Computed values

A-type yttrium(III) oxide (P-3m1), under uniaxial strain of -2% in the [11-20] direction by PET-OMat-S+D3(BJ) (machine-learned potential) => V/N 13 Å^3/atom; vs experiment: unstrained Y2O3 (Ia-3): volume 14.87 Å³/atom (diffraction)
MoReSe4 (P-6m2) by rev-vdW-DF2 => V/N 20 Å^3/atom
orthorhombic barium silicide by GGA-PBEsol => V/N 28 Å^3/atom; vs experiment: volume 29.03 Å³/atom (diffraction)
TlCoF3 (P4/mmm) by GGA-PBEsol (remark: doubtful: it relaxed to a cell whose proportions differ from the given one's by over 8%) => V/N 14 Å^3/atom